B3LYP run on hexagonal AlCe3 (P6_3/mmc) finished: atomic volume = 31.6 Å^3/atom; vs experimental value: volume 29.27 Å³/atom (diffraction)
rev-vdW-DF2 run on alpha-Ca finished: magnetic moment = 0.00 Bohr magnetons per atom
DD-RSH-CAM with spin-orbit coupling run on monoclinic In2Li2SiSe6 (Cc), on the r2SCAN+rVV10 structure finished: calculated direct gap Eg^dir = 2.95 eV; vs experimental value: band gap 2.54 eV (powder)
PET-MAD, Reuss's bound at 300 K, on a structure that the potential relaxed and DFT didn't run on cubic V (Im-3m) finished: K0 = 126 GPa; vs experimental value: bulk modulus 160 GPa (298 K)
DFT-LDA run on cubic CeB6 (Pm-3m) finished: effective isotropic shear modulus μ = 128 GPa, polycrystalline elastic modulus E = 314 GPa, Poisson's ratio of a randomly oriented polycrystal = 0.222, single-crystal elastic constant C11 = 525 GPa, single-crystal elastic constant C12 = 19.6 GPa, single-crystal elastic constant C13 = 19.6 GPa; vs experimental value: C11 472 GPa (experiment of Nakamura et al. 1994), C12 19 GPa (CsCl-type)
vdW-DF-cx run on orthorhombic PtSi (Pnma) finished: lattice constant a = 5.617 Å, cell parameter along the b axis = 3.608 Å, c = 5.936 Å; vs experimental value: a = 5.577, b = 3.587, c = 5.916 Å (diffraction, on the paper's own axes)
rev-vdW-DF2 run on alpha-Sb2Te3 finished: lattice constant a = 4.321 Å, c = 30.377 Å; vs experimental value: a = 4.267, c = 30.468 Å (rhombohedral layered tetradymite type, 300 K, hexagonal setting, powder XRD)
r2SCAN meta-GGA run on tarapacaite (CrK2O4) finished: static dielectric constant = 7.1; vs experimental value: static permittivity 7.3 (298 K, at 60 MHz)
BLYP run on ErSi2 (P6/mmm) finished: lattice constant a = 4.161 Å, c = 3.975 Å; vs experimental value: a = 3.799, c = 4.089 Å (AlB2 type)
vdW-DF3-opt2 run on C15 HfCo2 (Fd-3m) finished: magnetic moment = 0.19 Bohr magnetons per atom
r2SCANh run on cubic SiB6 finished: heat of formation = 0.52 eV atom⁻¹; vs experimental value: SiB6 (phase not stated): formation enthalpy -122 kJ/mol, or -0.181 eV/atom
rVV10 run on cubic Laves phase Al2La finished: K0 = 69 GPa; vs experimental value: bulk modulus 69 GPa
DFT-LDA run on hexagonal MnCsBr3 (P6_3/mmc) finished: atomic volume = 28.6 Å^3/atom; vs experimental value: volume 32.76 Å³/atom (diffraction)
BLYP run on FeB-type LaSi (Pnma) finished: magnetic moment = 0.00 Bohr magnetons per atom
BLYP run on rock-salt KI finished: speed of sound for longitudinal waves = 2.41 km s⁻¹, transverse acoustic velocity = 1.38 km s⁻¹, Debye temperature TD = 123 K; vs experimental value: longitudinal speed of sound 2.62 km/s (at 298 K), transverse speed of sound 1.371 km/s (NaCl structure, polycrystal, derived from elastic constants and density, VRH average), Debye temperature 132 K (rocksalt, calorimetric, low-temperature limit)
r2SCAN, Reuss's bound at 300 K run on geikielite (MgTiO3) (R-3) finished: K0 = 169 GPa; vs experimental value: bulk modulus 161 GPa (single crystal, high-pressure single-crystal X-ray diffraction)
DFT-LDA run on Co2SiO4 (Pnma) finished: atomic volume = 9.6 Å^3/atom; vs experimental value: volume 10.56 Å³/atom (diffraction)
AM05 run on orthorhombic PtPr (Pnma) finished: lattice constant a = 7.302 Å, cell parameter along the b axis = 4.573 Å, c = 5.682 Å
optB88-vdW run on monoclinic CeTl2P2S7 (P2_1/c) finished: calculated band gap = 0.24 eV
r2SCAN+rVV10 run on rock-salt VN (Fm-3m) finished: heat of formation = -1.29 eV atom⁻¹; vs experimental value: formation enthalpy -220 kJ/mol
HSE06+D3 run on monoclinic Nb3Se5Cl7 (P2_1/m) finished: calculated direct gap Eg^dir = 2.04 eV; vs experimental value: band gap 1.49 eV (monoclinic, 300 K)
HSEsol run on fluorite ThO2 finished: atomic volume = 14.2 Å^3/atom; vs experimental value: volume 14.57 Å³/atom (diffraction)
DFT (PBEsol) run on monoclinic FeK2Ge3Se8 (P2_1) finished: atomic volume = 27.8 Å^3/atom; vs experimental value: volume 28.22 Å³/atom (153 K, diffraction)
vdW-DF-cx run on kyawthuite (BiSbO4) (C2/c) finished: heat of formation = -1.45 eV atom⁻¹
DFT (PBEsol) run on alpha-InCl (P2_13) finished: atomic volume = 27.4 Å^3/atom; vs experimental value: volume 29.56 Å³/atom (diffraction)
G0W0 from r2SCAN, plus r2SCAN's shift by spin-orbit coupling run on monoclinic CdNa2Ge2Se6 (Cc), on the r2SCAN+rVV10 structure finished: calculated direct gap Eg^dir = 2.96 eV
optB88-vdW run on trigonal HfCs2F6 (P-3m1) finished: heat of formation = -3.67 eV atom⁻¹
RPBE run on InSb finished: effective isotropic shear modulus μ = 18.8 GPa, polycrystalline elastic modulus E = 47.3 GPa, Poisson's ratio of a randomly oriented polycrystal = 0.257, single-crystal elastic constant C11 = 49.5 GPa, single-crystal elastic constant C12 = 23.9 GPa, single-crystal elastic constant C13 = 23.9 GPa; vs experimental value: shear modulus 23 GPa (isotropic average), Young's modulus 61.9 GPa (zincblende, isotropic polycrystal average), Poisson's ratio 0.298 (isotropic average of measured elastic constants), C11 67.2 GPa (single crystal, 298 K, adiabatic), C12 36.7 GPa (zincblende, 298 K)
PBE+D3 run on trigonal Zn2CaN2 (P-3m1) finished: atomic volume = 12.2 Å^3/atom
RPBE run on Cs2Cd3Te4 (Ibam) finished: heat of formation = -0.76 eV atom⁻¹
DFT-LDA run on rock-salt EuSe (Fm-3m) finished: atomic volume = 25.6 Å^3/atom; vs experimental value: volume 29.66 Å³/atom (diffraction)
rVV10 run on monoclinic In2Na2GeSe6 (Cc) finished: lattice constant a = 12.917 Å, cell parameter along the b axis = 8.150 Å, c = 13.045 Å, interaxial angle β = 109.37 degrees